Calculated properties

monoclinic Cu2Y3Zn4 in C2/m
functional: DFT-r2SCAN
DOS near EF (about ±0.2 eV): 0.751 states/eV per atom

Mo2SeTe3 in Pm, sheet, 2 layers
functional: rVV10
DOS near EF (about ±0.2 eV): 0.296 states/eV per atom

monoclinic O3SrTi (010) in P21/m, 3.8 Å thick film
functional: WC
ionization potential (IP): 4.90 eV
lab value: O3SrTi (cubic perovskite, Pm-3m): ionisation energy = 7.5 eV ((001) face, photoelectron spectroscopy)

tetragonal PdSr2 (101) in I4/mcm, 5.1 Å thick film
functional: TASK
workfunction: 2.05 eV

orthorhombic AgGaSr2 in Amm2
functional: MACE-MPA-0 (machine-learned potential)
remark: doubtful: it relaxed to a cell whose proportions differ from the given one's by over 8%; without LO-TO splitting
highest phonon wavenumber at q = 0 (without LO–TO splitting): 134 cm^-1

orthorhombic Au5MnZn2 in Pbam, neutral V_Au center (site 1 of 3), 32-atom supercell, elemental reference states
functional: PET-OMat-S (machine-learned potential)
defect formation energy: 0.66 eV

orthorhombic MgO3V in Cmcm, Co_Mg center, 1 out of 6
functional: BEEF-vdW
remark: doubtful: it includes the strain energy of another functional's geometry
energy of substitution: 4.59 eV

demicheleite-(Cl) (BiClS) in Pnma, neutral V_Bi center, 24-atom supercell, elemental reference states
functional: rev-vdW-DF2
defect formation energy: 3.14 eV

orthorhombic AlGaP3Sc in C222
functional: DD-r2SCANH
computed E_gap: 2.29 eV

orthorhombic B3TaV (001) in Cmcm, 4.6 Å thick film
functional: DFT-PBEsol
surface energy γ: 3.66 J/m^2

trigonal GaNi4SbZr2 in P-3m1
functional: DFT-PBEsol
bulk modulus: 166 GPa

YCo4Sn2Ge4 in I-42m, (001) surface, 12.5 Å film
functional: DFT-HSE06
computed E_gap: 0.00 eV

rhombohedral In2P2Sr (11-20) in R-3m, 6.1 Å thick film
functional: HSEsol
computed E_gap: 0.25 eV

orthorhombic Cu2Se3Si in Imm2
functional: vdW-DF3-opt1
DOS near EF (about ±0.2 eV): 0.101 states/eV per atom

rhombohedral Mo2Nb2O11 in R-3m
functional: HSE12
computed minimum direct energy gap: 4.062 eV

tetragonal AsNpSe in P4/nmm, neutral V_Se center, supercell size: 24 atoms
functional: DFT-PBEsol
DOS near EF (about ±0.4 eV): 2.023 states/eV per atom
spin polarization near the Fermi level: 89.28 %
cell spin magnetic moment: 30.52 Bohr magnetons
largest atomic spin magnetic moment: 3.471 Bohr magnetons

trigonal PdTe4Zr in P-3m1
functional: optB88-vdW
DOS near EF (about ±0.4 eV): 0.453 states/eV per atom

tetragonal CrMn2Ni in P4/mmm, vanadium on the Cr site, 1 out of 8
functional: DFT-r2SCAN
remark: doubtful
DOS near EF (about ±0.4 eV): 0.663 states/eV per atom
cell spin magnetic moment: 39.77 Bohr magnetons
largest atomic spin magnetic moment: 3.293 Bohr magnetons

CaY2Ag6 in P6/mmm, (10-10) surface, 21.0 Å film
functional: r2SCAN+SOC
workfunction: 3.76 eV

monoclinic GaN4ScY2 in C2/m
functional: DFT-PBEsol
harmonic average of the effective mass of holes over crystal directions: 0.477 m_e
modulus of rigidity (Hill average): 91.65 GPa
Hill-averaged Young's modulus: 235.0 GPa
Poisson's ratio (Voigt–Reuss–Hill average): 0.282
longitudinal sound velocity vl (polycrystalline): 7.182 km s⁻¹

cubic AsMn2V in Fm-3m
functional: DFT-r2SCAN
elastic stiffness constant C44: 112.8 GPa
Poisson's ratio (Voigt–Reuss–Hill average): 0.296
longitudinal sound velocity vl (polycrystalline): 7.025 km s⁻¹
S-wave velocity of the polycrystalline material: 3.779 km s⁻¹
Debye temperature from elastic constants: 557.5 K

monoclinic Ta2TiW8 (001) in C2/m, 13.7 Å thick film
functional: DFT-r2SCAN
workfunction: 3.94 eV

Ti7GaN2 in Fm-3m, P substituting for N, 1 in 8
functional: r2SCAN+D3(BJ)-ATM
energy of substitution: 3.83 eV

cubic H6KRhSr (110) in F-43m, 10.8 Å thick film
functional: DFT (LDA)
CBM depth below vacuum: 2.29 eV

triclinic GeS4Se4Si3 in P1
functional: N12
remark: doubtful: it includes the strain energy of another functional's geometry
E_form: -0.50 eV atom⁻¹

monoclinic Ba3Pt7Sn2 in C2/m, neutral Ba_Pt center (6-fold site), supercell size: 36 atoms
functional: DFT-PBEsol
DOS near EF (about ±0.4 eV): 0.422 states/eV per atom

tetragonal CaCo4In6 (001) in I-42m, 9.5 Å thick film
functional: DFT-PBEsol
workfunction: 4.29 eV

monoclinic S4SnZr in C2/c, two-dimensional crystal, number of layers: 1
functional: rev-vdW-DF2
electron effective mass m*: 0.56 m_e

orthorhombic Ge6Nb2Ti in C222
functional: DFT-PBEsol
remark: without LO-TO splitting
highest phonon wavenumber at q = 0 (without LO–TO splitting): 286 cm^-1

tetragonal In3SbSe2 in I4/mmm, neutral Se_Sb center, supercell size: 30 atoms
functional: DFT-PBEsol
DOS near EF (about ±0.4 eV): 0.323 states/eV per atom

tetragonal GaIn3Mg12 in P4/mmm, neutral In_Mg center (site 5 of 5), supercell size: 32 atoms
functional: DFT-PBEsol
DOS near EF (about ±0.4 eV): 0.405 states/eV per atom

tetragonal Br2Cl4GeRb2 in I4/mmm, neutral V_Rb center, supercell size: 36 atoms
functional: r2SCAN+D3(BJ)-ATM
computed largest eigenvalue gap in the neighborhood of the Fermi level: 1.875 eV
computed E_LUMO − E_HOMO: 0.000 eV